| compound | space group | case | functional | calculated electronic band gap [eV] | experiment |
|---|---|---|---|---|---|
| Sc3GaO6 | R-3, no. 148 | - | PBE0 | 7.03 | - |
| Ba5Al4Si4H6 | R3m, no. 160 | - | r²SCAN+rVV10 | 0.27 | - |
| hexagonal Na3Sb | - | - | HSE06 | 1.04 | band gap = 1.1 eV (α) |
| Ga2Al2SeS5 | Cm, no. 8 | - | HSE06 | 2.45 | - |
| NaCu5S3 | P6322, no. 182 | - | HSE06 | 0.00 | optical gap = 0.49 eV (hydrothermally synthesised, diffuse reflectance) |
| LaOBr | Cmcm, no. 63 | - | HSE06 | 5.51 | LaOBr (P4/nmm): band gap = 5.35 eV (powder, diffuse reflectance) |
| TlGeCl7 | P-3 | - | HSE06 | 3.71 | - |
| Th2Ge | I4/mcm, no. 140 | - | r2SCAN | 0.00 | - |
| ZnBeS2 | Pmc21 | start: r²SCAN | GW (G₀W₀@r²SCAN) | 4.97 | - |
| ZnAl2O4 spinel | Fd-3m, no. 227 | - | HSE06 | 5.99 | - |
| K3Br2Cl | P-3m1, no. 164 | - | r2SCAN | 5.16 | - |
| La3Fe2H13 | R3m, no. 160 | - | HSE06 | 2.96 | - |
| SbAsO4 | P21/m | - | r2SCAN | 3.84 | - |
| SrAl2Ge2 | P-3m1 | - | r²SCAN+rVV10 | 0.00 | - |
| Gd2MgNi2 | P4/mbm | - | r2SCAN | 0.00 | - |
| NaTaTe2 | P63/mmc, no. 194 | - | HSE06 | 0.83 | - |